Simulation summary

ordered Mg0.5Zn0.5S0.625Se0.375 (P3m1, no. 156) | HSE06 | theoretical band gap 2.81 eV
Cs4Ag2PAs (Amm2) | DSH | theoretical band gap 2.11 eV
Pd2CoSc3 (P4/mmm, no. 123) | r²SCAN | theoretical band gap 0.00 eV
MgCdSe2 (R3m), -3.6% uniaxial strain along [0001], other dimensions held | GLLB-SC | theoretical band gap 2.71 eV
Al4AgMg (C2/m, no. 12), +0.8% biaxial strain in the (001) plane | r²SCAN | theoretical band gap 0.00 eV
Zn2Sn2AsBi2Sb (P1) | r²SCAN | theoretical band gap 0.00 eV
rhombohedral AlLaO3, +0.8% uniaxial strain along [0001] | HSE06 | theoretical band gap 5.30 eV [observed: unstrained AlLaO3 (perovskite, R-3c): band gap = 5.6 eV]
Mg2SiO4 (P-3m1, no. 164), -2.4% uniaxial strain along [1-100] | HSE12 | theoretical band gap 7.26 eV [observed: unstrained Mg2SiO4 (forsterite, Pnma): band gap = 8.7 eV (300 K, normal-incidence specular reflectance)]
LiGaSSe (I212121), -1% biaxial strain in the (010) plane | r²SCAN | theoretical band gap 3.19 eV
AlN (F-43m), +4.5% uniaxial strain along [001] | GW (G0W0 from HSE06) | theoretical band gap 5.14 eV [observed: unstrained AlN (zinc blende, F-43m): band gap = 5.34 eV (indirect)]
Ca3SeC3 (P-6m2, no. 187) | mBJ | theoretical band gap 1.98 eV
Y2CN2O2 (P-3m1, no. 164) | HSE06 | theoretical band gap 5.22 eV
CaPS2Br (C2/m, no. 12) | DD-RSH-CAM | theoretical band gap 1.48 eV
ferroelectric LiTaO3 (R3c) | GW (G0W0 from PBEsol) | theoretical band gap 5.55 eV [observed: band gap = 4.53 eV (powder, diffuse reflectance)]
LiNiBa2 (R3m, no. 160) | HSE06 | theoretical band gap 0.00 eV
Al3BP3As (Pmm2, no. 25) | DD-RSH-CAM | theoretical band gap 1.52 eV
AlZn2Ti3 (P2/m, no. 10) | PBEsol+SOC | theoretical band gap 0.00 eV
ordered Mg0.75Cd0.25Te (P-43m, no. 215) | GGA-PBEsol | theoretical band gap 1.81 eV [observed: Mg0.75Cd0.25Te (alloy, F-43m): band gap = 2.8 eV (film)]
Cu2RuZr (P4/mmm, no. 123) | HSE06 | theoretical band gap 0.00 eV
Sn3SrTe3Se (Amm2, no. 38) | HSE06 | theoretical band gap 0.47 eV
MnFe2Si (Fm-3m), -0.8% biaxial strain in the (110) plane | MVS | theoretical band gap 0.00 eV
Pd6Ge2S (P-62m, no. 189) | HSE06 | theoretical band gap 0.00 eV
HfZr3Sn2N2 (P3m1) | HSE06 | theoretical band gap 0.00 eV
moncheite (PtTe2) | r2SCAN+SOC | theoretical band gap 0.00 eV [observed: PtTe2 (1T monolayer, P-3m1): band gap = 0.51 eV (monolayer, film, scanning tunneling spectroscopy)]